Calculated properties

## MgZnSe2 (P63mc), (10-10) surface, 10.8 Å film
DFT-LDA results
EA: 4.06 eV

## AlAsIn2Sb2 (Cm)
PET-OMat-S (machine-learned potential) results
V/N: 31.7 A^3/atom

## AgCrS2 (R3m), (11-20) surface, 3.5 Å film
SevenNet-0 (machine-learned potential) results
specific surface energy: 0.27 J m⁻²

## epsilon-FeSi-type nickel monosilicide(001) slab, 11.2 Å film
DFT (PBE) results
DOS near EF (about ±0.2 eV): 0.343 states/eV per atom

## β-tin nitride
DFT (PBEsol) results
bulk elastic modulus: 115 GPa
experiment: Sn3N4 (Fd-3m): bulk modulus = 158 GPa (powder, high-pressure X-ray diffraction in argon)

## Pt (I4/mmm), neutral H interstitial, under -1% of biaxial strain in the (001) plane, 27-atom cell
DFT (PBE) results
remark: doubtful
DOS near EF (about ±0.4 eV): 1.459 states/eV per atom

## iron diarsenide, slab model of the (100) surface, about 10 Å thick
DFT (PBEsol) results
a: 2.841 Å
cell length b: 5.906 Å
⟨dNN⟩: 2.283 Å
thickness excluding van der Waals radii: 9.779 Å

## B1 zinc oxide
PBE+D3 results
remark: doubtful: it includes the strain energy of another functional's geometry
formation energy: -1.33 eV/atom
experiment: ZnO (wurtzite, P63mc): formation enthalpy = -83.2 kcal/mol

## GeSi3 (Pmn2_1)
HSE06@PBE results
theoretical VBM–CBM gap: 1.10 eV

## AsPTa (C2/m)
r2SCAN meta-GGA results
V/N: 16.9 A^3/atom

## Al2Ga2S2SeTe, freestanding sheet
BLYP+D3(BJ) results
remark: doubtful
ionization potential: 5.21 eV

## BiLi2S4Sc (C2/m)
DFT (PBEsol) results
V/N: 19.1 A^3/atom

## Si4TaW (Cmmm), Va(Si)^0 defect (next to 5 Si, 3 Ta and 2 W), 36-atom cell, from the pure elements
r2SCAN+SOC results
remark: doubtful: it includes the strain energy of another functional's geometry
E_f: 2.98 eV

## HfO8Zr3 (P-4m2), N(O) defect (site 2 of 4), 12.5% N
DFT (PBEsol) results
c lattice constant: 10.27 Å
avg. dopant–NN distance (2 neighbors): 2.156 Å
change in cell volume per atom: 2.526 %

## Ge2Si (Imma)
r2SCAN meta-GGA results
a: 3.953 Å
cell length b: 3.955 Å
c lattice constant: 16.75 Å
calculated density: 4.396 g cm⁻³
⟨dNN⟩: 2.409 Å
d_min (non-H atoms only): 2.377 Å

## manganese phosphide, slab model of the (100) surface, about 10 Å thick, with Te for the outermost P
r2SCAN meta-GGA results
magnetization M: 1.18 μB/atom

## CsNbWO6 (Imma), neutral W vacancy, 36-atom cell, from the pure elements
DFT (PBE) results
remark: doubtful: it includes the strain energy of another functional's geometry
E_f: 18.30 eV

## Cd2AsPO6, sheet
rSCAN results
remark: doubtful: it includes the strain energy of another functional's geometry
mixing energy relative to isostructural CdPO3 and CdAsO3 sheets: 1.647 meV per atom

## Si4TaTi3 (Pmmm)
r2SCAN meta-GGA results
DOS near EF (about ±0.4 eV): 0.534 states/eV per atom

## InGaSe2 (Cm), sheet, 1 layer
r2SCAN+D3(BJ) results
remark: doubtful
ionization potential: 5.51 eV

## A-type yttrium oxide(0001) slab (P-3m1), 5.9 Å film
r2SCAN meta-GGA results
EA: 2.20 eV
experiment: Y2O3 (Ia-3): electron affinity = 1.84 eV

## AuGaTe2 (P3m1)
PET-MAD-S 1.6 (machine-learned potential) results
V/N: 30.9 A^3/atom

## AsGa4P3 (Amm2)
MACE-MPA-0 (machine-learned potential) results
V/N: 21.5 A^3/atom

## MgZn5O6 (P-3m1)
DFT (PBE) results
a: 3.055 Å
c lattice constant: 14.94 Å

## NiSbZn (F-43m)
TPSS results
DOS near EF (about ±0.4 eV): 0.359 states/eV per atom

## lithium iodide(110) slab (Fm-3m), 12.8 Å film
HSE06@PBE results
EA: 1.90 eV
experiment: LiI (Fm-3m): electron affinity = 1.4 eV

## AgTcO4 (I41/a)
DFT-LDA results
a: 5.142 Å
c lattice constant: 11.06 Å
calculated density: 6.127 g cm⁻³
⟨dNN⟩: 1.833 Å
shortest interatomic distance: 1.726 Å
experiment: a = 5.319, c = 11.875 Å (scheelite, X-ray diffraction)

## manganese aluminate spinel (Fd-3m), Va(O)^0 defect, 56-atom cell
r2SCAN meta-GGA results
theoretical largest Eg near the Fermi energy: 2.626 eV
theoretical energy separation between the highest filled and lowest empty states: 2.626 eV

## calcium iodide (Pnnm), H(i)^0 defect, 24-atom cell
r2SCAN meta-GGA results
remark: doubtful
largest local spin magnetic moment μ_spin: 0.493 μB

## IrPt(100) slab (C2/m), 18.0 Å film
DFT (PBE) results
specific surface energy: 1.81 J m⁻²

## TiTaSi2 (Immm), (100) surface, 8.9 Å film
PET-MAD-S 1.6 (machine-learned potential) results
specific surface energy: 2.07 J m⁻²

## AsGa3PSb(010) slab (Cm), 4.1 Å film
PBE+D3(BJ) results
ionization potential: 5.19 eV